First-principles data

We ran HSE on SnPbGe2CSi3 in Pm, monoclinic and found that its mean atomic volume is 22 A^3/atom.

When FeS in P4/nmm, tetragonal is calculated with PBEsol+DMFT, the largest local d moment surviving at long times in the paramagnet is 0.260 μ_B, the largest instantaneous d-shell moment m_inst is 1.804 μ_B and the quasiparticle mass renormalization is 1.449.

When H6O2ICl in R3m, rhombohedral is calculated with vdW-DF-C09 (remark: doubtful: it relaxed to a cell whose proportions differ from the given one's by over 8%), the reciprocal of the direction-averaged inverse hole effective mass is 1.371 m_e, the modulus of rigidity (Hill average) is 9.27 GPa, the VRH-averaged elastic modulus E is 23.53 GPa, the C11 is 44.64 GPa, the C12 is 18.95 GPa and the C13 is 12.03 GPa.

When TaIrGe in F-43m (-1% biaxial strain in the (110) plane) is calculated with HSE, the calculated min. direct gap is 2.423 eV.

When Zr3Sn in Pm-3m, cubic is calculated with MS2, the mean atomic volume is 22 A^3/atom. As measured, Zr3Sn (Pm-3n) has a volume of 22.31 Å³/atom (diffraction).

When La2YTi in Pmmm (on the lattice of La2YSc) is calculated with AM05 (remark: doubtful: it relaxed to a cell whose proportions differ from the given one's by over 8%), the calculated energy band gap is 0.0 eV.

When CaTi2Se5 in C2 is calculated with HSE (remark: doubtful), the calculated min. direct gap is 1.064 eV.

We ran MS1 on MgZnS2 in P3m1 (+2% uniaxial strain along [1-100]) and found that its mean atomic volume is 22 A^3/atom.

When NaAuCdS2 in P3m1 is calculated with PET-OMat-S (machine-learned potential) (remark: doubtful: the cell is unstable against strain in DFT), the modulus of rigidity (Hill average) is 9.28 GPa, the VRH-averaged elastic modulus E is 26.02 GPa, the C11 is 84.82 GPa, the C12 is 68.99 GPa, the C13 is 19.23 GPa and the C33 is 50.98 GPa.

We ran PET-OMAD-S (machine-learned potential) on Y2RhGa3 in Cm, monoclinic and found that its mean atomic volume is 19 A^3/atom.

We ran HSE on CdInGaSe2Te2 in C2, monoclinic (+2.4% axial strain along [001] at fixed cross-section) and found that its calculated energy band gap is 1.7 eV.

We ran GGA-PBEsol on YZr2Pt2Rh in I4mm, tetragonal and found that its ΔH_f is -0.9 eV per atom.

We ran SevenNet-0+D3(BJ) (machine-learned potential) on YLuPSbO8 in I-4m2, tetragonal and found that its B_0 is 143 GPa.

We ran PET-OMat-S (machine-learned potential) on Y2Pt2Ni in Immm, orthorhombic and found that its ΔH_f is -1.0 eV per atom.

We ran HSE on rock-salt CrC and found that its density of states within about 0.4 eV of the Fermi energy is 0.209 states/eV per atom, its electron spin polarization in an energy window around E_F is 78.40 %, its frequency of the highest optical mode at Γ in the computed cell is 560.9 1/cm and its largest local magnetic moment (spin contribution) is 2.312 μ_B.

When CdCo2O3 in P3m1, trigonal is calculated with GGA-PBEsol (remark: not the ground state), the C13 is 98.83 GPa, the C33 is 203.1 GPa, the C44 is 6.87 GPa, the largest local magnetic moment (spin contribution) is 2.369 μ_B, the VRH Poisson's ratio is 0.446 and the aggregate compressional wave velocity V_P is 4.884 km/s.